{"formula": "bridgmanite (MgSiO3)", "sg": "Pnma", "case": "Br substituting for O (4-fold site), 1 in 24", "xc": "DD-r²SCANH", "calculated widest gap near the Fermi level [eV]": 5.896, "calculated gap between filled and empty levels [eV]": 2.164, "net spin moment of the cell [μB]": 1, "largest spin moment on one atom [μB]": 0.109, "lab value": "undoped MgSiO3 (enstatite, Pbca): band gap 8.8 eV (300 K, normal-incidence specular reflectance)"}
{"formula": "orthorhombic barium mercury selenide BaHgSe₂", "sg": "No. 26", "case": "Cd-for-Hg substitution (3-fold site), doped with 6.25% cadmium", "xc": "HSE06 hybrid DFT", "calculated widest gap near the Fermi level [eV]": 1.638, "calculated gap between filled and empty levels [eV]": 1.638, "lab value": "undoped BaHgSe2 (Pmc21): band gap 1.56 eV (optical diffuse reflectance spectroscopy)"}
{"formula": "Ge7Si3", "sg": "I-4m2", "case": "In substituting for Ge (site 3 of 4), 1 in 21", "xc": "HSE06 hybrid DFT", "remark": "doubtful: the k-mesh, or the interpolation on it, may be too coarse", "calculated widest gap near the Fermi level [eV]": 0.592}
{"formula": "Cd4ZnTe5", "sg": "I-4", "case": "neutral Zn interstitial, 30-atom cell", "xc": "r2SCAN meta-GGA", "calculated widest gap near the Fermi level [eV]": 0.859, "calculated gap between filled and empty levels [eV]": 0.859, "lab value": "Cd0.8Zn0.2Te (alloy, F-43m): optical gap 1.57 eV (300 K, transmission cut-on energy, optical transmission)"}
{"formula": "monoclinic indium manganese zirconium sulfide In₂MnZr₂S₆", "sg": "No. 12", "xc": "HSE06 hybrid DFT", "remark": "not the ground state", "calculated widest gap near the Fermi level [eV]": 1.115, "calculated gap between filled and empty levels [eV]": 1.115, "largest spin moment on one atom [μB]": 4.548}
{"formula": "orthorhombic HgAgSI", "sg": "No. 19", "case": "Te-for-I substitution, 1 out of 8", "xc": "HSE06 hybrid DFT", "calculated widest gap near the Fermi level [eV]": 1.856, "calculated gap between filled and empty levels [eV]": 0.000}
{"formula": "Mg3WO6", "sg": "R-3", "case": "S substituting for O (site 1 of 2), 8.33% S", "xc": "DD-RSH-CAM", "calculated widest gap near the Fermi level [eV]": 4.906, "calculated gap between filled and empty levels [eV]": 4.906}
{"formula": "Y2CSe", "sg": "P63/mmc", "case": "neutral C vacancy, 32-atom cell", "xc": "HSE06 hybrid DFT", "remark": "doubtful: the k-mesh, or the interpolation on it, may be too coarse", "calculated widest gap near the Fermi level [eV]": 0.450}
{"formula": "tetragonal Ba₂SrNBi", "sg": "No. 123", "case": "neutral Sr-on-Ba antisite, supercell size: 30 atoms", "xc": "HSE06 hybrid DFT", "remark": "doubtful", "calculated widest gap near the Fermi level [eV]": 0.280}
{"formula": "MgCd2SSe2", "sg": "Cmc21", "case": "Te substituting for Se, 1 in 12", "xc": "HSE06 hybrid DFT", "calculated widest gap near the Fermi level [eV]": 2.325, "calculated gap between filled and empty levels [eV]": 2.325}
{"formula": "cubic strontium titanate", "case": "W-for-Ti substitution, 1 out of 8", "xc": "r²SCAN+rVV10", "remark": "doubtful: the moment doesn't fit the electron count, so bands are partly filled on this k-mesh", "calculated widest gap near the Fermi level [eV]": 2.033, "calculated gap between filled and empty levels [eV]": 0.000, "lab value": "undoped SrTiO3 (perovskite, Pm-3m): band gap 3.25 eV (indirect)"}
{"formula": "trigonal rubidium magnesium iridium chloride RbMgIrCl₆", "sg": "No. 149", "case": "neutral Rb self-interstitial, supercell size: 27 atoms", "xc": "HSE06 hybrid DFT", "calculated widest gap near the Fermi level [eV]": 2.889, "calculated gap between filled and empty levels [eV]": 0.000, "net spin moment of the cell [μB]": 1, "largest spin moment on one atom [μB]": 0.244}
{"formula": "Ca2AgO6I", "sg": "R3", "case": "neutral Li interstitial, 30-atom cell", "xc": "DFT-LDA", "calculated widest gap near the Fermi level [eV]": 1.417, "calculated gap between filled and empty levels [eV]": 0.000}
{"formula": "tetragonal lithium peroxide", "sg": "No. 136", "case": "neutral interstitial H, supercell size: 32 atoms", "xc": "r2SCAN meta-GGA", "calculated widest gap near the Fermi level [eV]": 3.792, "calculated gap between filled and empty levels [eV]": 0.000, "lab value": "undoped LiO (P63/mmc): optical gap 3.0 eV (powder, 295 K, UV/Vis diffuse reflectance)"}
{"formula": "monoclinic ordered In₀.₅Al₀.₅P₀.₃₇₅As₀.₆₂₅", "sg": "No. 8", "case": "neutral In-on-Al antisite (next to 4 As), supercell size: 32 atoms", "xc": "vdW-DF3-opt2", "calculated widest gap near the Fermi level [eV]": 0.671, "calculated gap between filled and empty levels [eV]": 0.671}
{"formula": "TlSe-type In₀.₅Ga₀.₅Te", "sg": "No. 140", "xc": "PBEsol0", "calculated widest gap near the Fermi level [eV]": 0.762, "calculated gap between filled and empty levels [eV]": 0.762}